Calculated properties

compound & space group & case & method & remark & result & experiment \\
\hline
Cl2Cs2I2Sn & I4/mmm, tetragonal & -0.8% biaxial strain in the (100) plane & HISS+SOC & - & lowest optical phonon at the zone centre (negative if imaginary) -100.5 cm⁻¹ & - \\
LaCoNiAs2 & I-4m2 & -3% uniaxial strain along [001], other dimensions held & HSE06 & doubtful & lowest optical phonon at the zone centre (negative if imaginary) 90.03 cm⁻¹ & - \\
Ti3Co2In3 & P-62m & - & MACE-MPA-0 (machine-learned potential) & - & lowest optical phonon at the zone centre (negative if imaginary) 82.74 cm⁻¹ & - \\
Be3S8Zn5 & P3m1, trigonal & - & HSE06+BSE & - & refractive index at 589 nm with excitons 2.460 & - \\
Ag3K4NaO4 & I-42m, tetragonal & - & WC & doubtful: the cell and its end members may not have kept one structure & energy of mixing from KNaO and KAgO in the P4/nmm structure 2.177 meV/atom & - \\
RuTi2W2 & I4/mmm, tetragonal & - & HSE06 & - & density of states within about 0.2 eV of the Fermi level 0.448 states/eV per atom & - \\
GaInSeY2 & Cm, monoclinic & - & PET-OMAD-S (machine-learned potential) & - & volume 23.2 Å³/atom & - \\
AlGa2N3 & I-4m2, tetragonal & at 5 GPa & HSE06 & - & theoretical band gap 3.95 eV & AlGa2N3 (alloy, P63mc): band gap 4.09 eV (film, photoluminescence peak) \\